Simulation summary

Q: What does PBEsol give for monoclinic Ru5Co2Ni5 intermetallic (space group C2/m)?
A: The theoretical density is 10.93 g/cm³, the mean nearest-neighbour distance is 2.503 Å, the lattice constant a is 10.87 Å, the lattice parameter b is 3.584 Å, the lattice constant c is 8.023 Å and the β angle of the conventional unit cell is 116.9 degrees.

Q: What does r2SCAN give for cubic vanadium tin arsenide (V12SnAs3) (space group Fm-3)?
A: The theoretical density is 7.308 g/cm³, the mean nearest-neighbour distance is 2.416 Å, the lattice constant a is 9.538 Å and the average of the 12 shortest interatomic distances from the Sn site is 2.730 Å.

Experiment gives SrAlGe (P-6m2) a = 4.294, c = 4.72 Å (single crystal, 160 K, single-crystal X-ray diffraction).
Task: estimate the PBEsol result for SrAlGe (space group P-6m2).
Answer: theoretical density 4.183 g/cm³, mean nearest-neighbour distance 2.783 Å, lattice constant a 4.283 Å, lattice constant c 4.677 Å and average of the 12 shortest interatomic distances from the Sr site 3.404 Å

Task: estimate the PBEsol result for monoclinic Fe6InGa3Al2 intermetallic (space group Cm).
Answer: theoretical density 7.764 g/cm³, mean nearest-neighbour distance 2.543 Å, lattice constant a 7.612 Å, lattice parameter b 7.227 Å, lattice constant c 5.860 Å and β angle of the conventional unit cell 108.9 degrees

Task: estimate the r2SCAN result for Pd3InSn2Sb6 (space group R-3).
Answer: theoretical density 7.821 g/cm³, mean nearest-neighbour distance 2.705 Å, lattice constant a 9.403 Å, lattice constant c 11.66 Å and average of the 6 shortest interatomic distances from the In site 2.978 Å

Task: estimate the HSE06 result for Rb2MgCdF6 (space group Fm-3m) (-2% biaxial strain in the (001) plane).
Answer: theoretical density 4.665 g/cm³, mean nearest-neighbour distance 2.202 Å, shortest Rb–neighbor distance in the first coordination shell 2.951 Å, longest Rb bond length in the first coordination shell 3.003 Å and lattice strain perpendicular to the (001) planes 1.420 %

Q: What does r2SCAN give for monoclinic titanium niobium gallium carbide (TiNbGaC) (space group Pm)?
A: The theoretical density is 6.597 g/cm³, the mean nearest-neighbour distance is 2.301 Å, the lattice constant a is 5.337 Å, the lattice parameter b is 3.087 Å, the lattice constant c is 7.031 Å and the β angle of the conventional unit cell is 104.8 degrees.

Task: estimate the PBEsol result for orthorhombic copper zinc oxide (CuZnO2) (space group Pmmn).
Answer: theoretical density 7.040 g/cm³, mean nearest-neighbour distance 2.071 Å, lattice constant a 3.031 Å, lattice parameter b 4.143 Å, lattice constant c 6.045 Å and average of the 6 shortest interatomic distances from the Cu site 2.121 Å

Q: What does PBEsol give for LuNiPd3In (space group R3m)?
A: The theoretical density is 11.32 g/cm³, the mean nearest-neighbour distance is 2.665 Å, the lattice constant a is 5.284 Å, the lattice constant c is 12.16 Å and the average of the 16 shortest interatomic distances from the Lu site is 3.071 Å.

Q: What does r2SCAN give for tetragonal ScSbTe (space group P4/nmm)?
A: The theoretical density is 6.378 g/cm³, the mean nearest-neighbour distance is 3.019 Å, the lattice constant a is 4.161 Å, the lattice constant c is 8.850 Å and the average of the 8 shortest interatomic distances from the Sb site is 3.077 Å.

Task: estimate the PBEsol result for tetragonal Au2In3Sn2 intermetallic (space group I4mm).
Answer: theoretical density 10.21 g/cm³, mean nearest-neighbour distance 3.001 Å, lattice constant a 3.288 Å, lattice constant c 29.35 Å and mean first-shell distance at the Sn site 3.300 Å

Task: estimate the HSE06 result for rhombohedral indium molybdenum oxide (In6MoO12) (space group R-3).
Answer: theoretical density 6.980 g/cm³, mean nearest-neighbour distance 2.010 Å, lattice constant a 9.493 Å, lattice constant c 8.933 Å and average of the 6 shortest interatomic distances from the In site 2.190 Å